DFT results

Nb2Mn3Mo (space group R-3m) / DFT-PBEsol / volume: 13.9 Å³ per atom
pretulite (ScPO4), +0.8% uniaxial strain along [100] / MACE-MPA-0 (machine-learned potential) / volume: 11.0 Å³ per atom; vs observed: unstrained ScPO4 (I41/amd): volume 10.50 Å³/atom (diffraction)
ZrTa5Si4 (space group P4/m) / DFT-PBEsol / volume: 15.9 Å³ per atom
RuCo2NiGe2 (space group P3m1) / DFT (LDA) / volume: 11.5 Å³ per atom